Computed values

Compound  Symmetry  Method  Remark  Calculated band gap [eV]  experiment
Cl<sub>2</sub>H<sub>4</sub>IN  P-42<sub>1</sub>m, no. 113  hybrid DFT (HSE06)  -  3.25  -
BeCO<sub>3</sub>  R-3c, no. 167  hybrid DFT (HSE06)  -  6.66  -
O<sub>9</sub>Sb<sub>2</sub>Sr<sub>3</sub>Zn  P-3m1, no. 164  hybrid DFT (HSE06)  -  2.51  -
BaLiN<sub>3</sub>U  Cmcm, no. 63  r2SCAN+rVV10  -  1.33  -
Cl<sub>3</sub>GeLi  R-3, no. 148  DFT (r2SCAN)  -  4.04  -
Ge<sub>7</sub>Sb<sub>2</sub>Se<sub>10</sub>  Cm, no. 8  hybrid DFT (HSE06)  -  0.49  -
Ba<sub>2</sub>N<sub>3</sub>V  P-1, no. 2  r2SCAN+rVV10  -  1.68  -
PTcZr  P-62m, no. 189  DFT (r2SCAN)  -  0.00  -
Na<sub>3</sub>O<sub>4</sub>V  C2, no. 5  DFT (r2SCAN)  -  4.08  -
AgAuBa<sub>2</sub>P<sub>2</sub>  P-6m2, no. 187  hybrid DFT (HSE06)  -  0.12  -
PrAg2In  Fm-3m  DFT (r2SCAN)  4f levels left out  0.00  band gap 0 eV (a metal, no gap)
Cl<sub>6</sub>KSb  C2/c, no. 15  hybrid DFT (HSE06)  -  3.40  -
AlHO<sub>2</sub>Sr  Ima2, no. 46  r2SCANh  -  4.06  -
AlF<sub>6</sub>KNa<sub>2</sub>  Fm-3m, no. 225  hybrid DFT (HSE06)  -  7.49  -
ClInSeSn  Pmn2<sub>1</sub>, no. 31  rev-vdW-DF2  -  0.86  -
BaAgTeCl  P4/nmm  r2SCAN+rVV10  -  1.70  -
AsILuO  P-3m1, no. 164  hybrid DFT (HSE06)  -  1.44  -
AsBaFZn  P4/nmm, no. 129  DFT (r2SCAN)  -  0.59  -
LaN<sub>4</sub>Os<sub>2</sub>Sr  I4/mmm, no. 139  DFT (r2SCAN)  -  0.00  -
BCaLaO<sub>4</sub>  P-6m2, no. 187  DFT (r2SCAN)  -  2.42  -
BLi<sub>3</sub>N<sub>2</sub>  C2/c, no. 15  hybrid DFT (HSE06)  -  4.36  -
Co<sub>2</sub>H<sub>9</sub>Rb<sub>3</sub>  C2/m, no. 12  DFT (r2SCAN)  -  1.18  -
CuNaTe  P6<sub>3</sub>/mmc, no. 194  hybrid DFT (HSE06)  -  1.69  -
cubic Br<sub>3</sub>CsPb  -  hybrid DFT (HSE06)  -  2.13  -
LaLi<sub>3</sub>MoN<sub>4</sub>  I222, no. 23  DFT (r2SCAN)  -  2.35  -
Hg2I3Br  Cm  G0W0 with spin-orbit coupling  -  3.06  -
H<sub>4</sub>La<sub>3</sub>PS  I4mm, no. 107  DFT (r2SCAN)  -  0.00  -
Cl<sub>6</sub>Cs<sub>2</sub>Zr  Fm-3m, no. 225  HSE06+D3  -  5.00  Cl6Cs2Zr (Fm-3m): optical gap 4.77 eV (nanostructure, UV-visible absorption onset)
M-fergusonite LuNbO<sub>4</sub>  -  DD-r2SCANH with spin-orbit coupling  -  6.01  -
Be<sub>2</sub>Br<sub>6</sub>Cd  Pmm2, no. 25  rev-vdW-DF2  -  2.54  -
GaLiO<sub>4</sub>Tl<sub>4</sub>  I-4, no. 82  DFT (r2SCAN)  -  1.82  -
Sb<sub>2</sub>SrZn<sub>2</sub>  P-3m1, no. 164  r2SCAN+rVV10  -  0.00  band gap 0.27 eV (polycrystal, thermal gap from the Seebeck maximum)